Calculated properties

Ga1 Mg1 Ni2 in Fm-3m, #225 | r²SCAN | cell volume per atom 12.5 Å³/atom
CoPd in R-3m | MEAM (force field) | cell volume per atom 13.2 Å³/atom
Bi4 In1 Li1 Sb4 Te14 in P2/m, #10 | LDA | cell volume per atom 30.8 Å³/atom
C1 Si1 in P-6m2, #187 | PBEsol | cell volume per atom 10.9 Å³/atom; vs experiment: C1 Si1 (R3m): volume = 10.33 Å³/atom (diffraction)
AuIn4 in Ccce | r²SCAN | cell volume per atom 24.9 Å³/atom
reidite (ZrSiO4) | MACE-MPA-0+D3(BJ) (machine-learned potential) | cell volume per atom 10.1 Å³/atom; vs experiment: volume = 9.81 Å³/atom (diffraction)
Al3 Ga4 In1 O12 in P-3m1, #164 | PBE | cell volume per atom 10.6 Å³/atom
Co1 Fe4 Ni5 Ru2 in I4mm, #107 | PET-OMat-S (machine-learned potential) | cell volume per atom 11.7 Å³/atom
Al1 W2 in Fmmm, #69 | PBEsol | cell volume per atom 15.3 Å³/atom
As2 O3 in Fdd2, #43 | r²SCAN+D3(BJ) | cell volume per atom 16.8 Å³/atom; vs experiment: As2 O3 (P21/c): volume = 15.41 Å³/atom (diffraction)
hexagonal CdSe | PET-OMAD-S (machine-learned potential) | cell volume per atom 28.2 Å³/atom; vs experiment: volume = 28.05 Å³/atom (diffraction)
AlCl3 in C2/m | PET-OMat-S+D3(BJ) (machine-learned potential) | cell volume per atom 22.3 Å³/atom; vs experiment: volume = 22.09 Å³/atom (diffraction)
Na8TiSn3O12 in C2 | MACE-MPA-0 (machine-learned potential) | cell volume per atom 12.3 Å³/atom
O6 Sn1 Sr2 Zr1 in P4/mbm, #127 | PBE | cell volume per atom 13.9 Å³/atom
TaNbWSe5S in Cm | PBE+D3(BJ) | cell volume per atom 20.3 Å³/atom
Zr3NbN4 in Pm-3m | SevenNet-0 (machine-learned potential) | cell volume per atom 12.1 Å³/atom